Computed values

BeZnCd₄Te₆ (Cm, No. 8) / EV93 / calculated band gap: 1.63 eV
D019 Co3Pt (P63/mmc), (0001) surface, 4.1 Å film / HSEsol / density of states within about 0.2 eV of the Fermi level: 0.351 states/eV per atom / spin polarisation near the Fermi level: -40.75 % / largest spin moment on one atom: 2.207 μB
Mn₂Ga₂Si (P3̄m1, No. 164) / r²SCAN+rVV10 / volume: 14.3 Å³ per atom
MgCdTe₂ (P1, No. 1) / M06 / calculated widest gap near the Fermi level: 2.776 eV / calculated gap between filled and empty levels: 2.776 eV
Sc₂In₂S (R3̄m, No. 166), neutral oxygen in an interstitial position, 35-atom supercell / r2SCAN / density of states within about 0.4 eV of the Fermi level: 0.530 states/eV per atom
Nb₂W₂S₃Se₅ (Pm, No. 6), neutral missing selenium atom (site 3 of 5), supercell size: 24 atoms, reference: pure elements / rev-vdW-DF2 (remark: doubtful: it includes the strain energy of another functional's geometry) / formation energy: 3.12 eV
Al₃NP₂ (P3m1, No. 156), neutral missing phosphorus atom (site 1 of 4), 48-atom supercell / r2SCAN (remark: doubtful: a reported test of magnetic order or of stability may not show what is said of it) / largest shift of a host atom: 1.471 Å
Hf₃Zr₂N₅ (Cm, No. 8) / r2SCAN / lattice constant a: 6.021 Å / lattice constant b: 3.480 Å / lattice constant c: 14.34 Å
PtTe (P6₃/mmc, No. 194) / r2SCAN / lattice constant a: 4.245 Å / lattice constant c: 5.612 Å / density: 12.24 g/cm³ / mean distance to the nearest neighbour: 2.815 Å / mean distance from Te to its 6 nearest neighbours: 2.824 Å [observed: a = 4.14, c = 5.46 Å (NiAs type (B8))]
SrSnS₃ (112̄0) surface (R3̄, No. 148), film thickness 10.2 Å / r2SCAN / surface energy: 0.39 J/m²
FrCdCl3 (Pm-3m), neutral Cd interstitial, 40-atom cell / TASK / calculated widest gap near the Fermi level: 3.289 eV / calculated gap between filled and empty levels: 0.000 eV
CsK2AsO4 (I-42m), (100) surface, 9.6 Å film / HSE03 / electron affinity: 1.96 eV
Y8Cu3Au3Zn2 (I4/mmm) / r2SCAN / formation energy: -0.55 eV per atom
Co₂ZrSi₂ (I4/mmm, No. 139) / HSE06 / elastic constant C33: 373.8 GPa / elastic constant C44: 138.1 GPa / Poisson's ratio (Hill average): 0.229 / longitudinal speed of sound in a polycrystal: 7.607 km/s / transverse speed of sound in a polycrystal: 4.512 km/s / elastic Debye temperature: 631.0 K
TaMnTe₂ (P2₁/c, No. 14), 2D slab, layer number N = 1 / r²SCAN+D3(BJ) (remark: doubtful) / density of states within about 0.2 eV of the Fermi level: 0.321 states/eV per atom / spin polarisation near the Fermi level: -2.46 % / largest spin moment on one atom: 3.394 μB
Zr₃Ti₂N₅ (110) surface (I4/mmm, No. 139), film thickness 8.9 Å / r²SCAN+D3(BJ)-ATM / surface energy: 1.70 J/m²
wurtzite CdTe (P63mc) / CAM-B3LYP / calculated band gap: 3.95 eV [observed: CdTe (wurtzite, P63mc): band gap 1.53 eV (nanostructure, micro-photoluminescence)]
Sn₂HgS₃ (I4/mmm, No. 139) / r²SCAN+SOC (remark: doubtful: it includes the strain energy of another functional's geometry) / formation energy: -0.30 eV per atom
LaCoN₃ (C2/m, No. 12), neutral missing cobalt atom, supercell size: 30 atoms, reference: pure elements / r²SCAN+rVV10 (remark: doubtful: it includes the strain energy of another functional's geometry) / formation energy: 1.05 eV
Sr₃SiO (Imma, No. 74) / vdW-DF / volume: 27.0 Å³ per atom [observed: Sr3SiO (Pnma): volume 25.54 Å³/atom (diffraction)]
SrSbO₂Cl (P2₁/m, No. 11) / HSEsol / calculated smallest direct gap: 4.622 eV
Ca₂LaY (P4mm, No. 99) / PET-OMat-S (machine-learned potential) / shear modulus (Hill average): 10.66 GPa / Young's modulus (Hill average): 27.51 GPa / elastic constant C11: 42.48 GPa / elastic constant C12: 7.99 GPa / elastic constant C13: 17.87 GPa / elastic constant C33: 25.81 GPa
Pd₂Au₂Ag₃ (110) surface (C2/m, No. 12), film thickness 11.0 Å / PBEsol / density of states within about 0.2 eV of the Fermi level: 0.326 states/eV per atom
Mn₂FeC₆N₆ (P3̄1m, No. 162) / SCAN+rVV10 / largest spin moment on one atom: 4.429 μB
manganese hexafluorotitanate (MnTiF₆) (Fm3̄m, No. 225), (001) slab, film thickness 11.9 Å / HISS / largest spin moment on one atom: 4.499 μB
Fe₅Pt₃ (Cmmm, No. 65), palladium on the platinum site (next to 8 Fe and 4 Pt), substitution level 1/12 / PBEsol / substitution energy: 0.29 eV
ZrRuIn, (010)-oriented slab, ~12 Å thick ({001} of the parent tetragonal lattice), outermost In replaced by Cd / HSE12s / density of states within about 0.2 eV of the Fermi level: 0.708 states/eV per atom
Sc₈Si₄Te₃Se (R3̄m, No. 166) / PBEsol / volume: 21.6 Å³ per atom
SrLaGa2 (P-1), Ge substituting for Ga (8-fold site), 1 in 16 / HSE06 / substitution energy: -0.64 eV
Zr₃In₂Al (110) surface (P4/mmm, No. 123), film thickness 4.4 Å / BEEF-vdW / work function: 3.87 eV
Ti₃S₅Te (P3m1, No. 156) / r²SCAN+D3(BJ) / density of states within about 0.4 eV of the Fermi level: 0.350 states/eV per atom
Zr₃SnN (Cmcm, No. 63), oxygen on the nitrogen site, substitution level 1/6 / r2SCAN / density of states within about 0.4 eV of the Fermi level: 0.477 states/eV per atom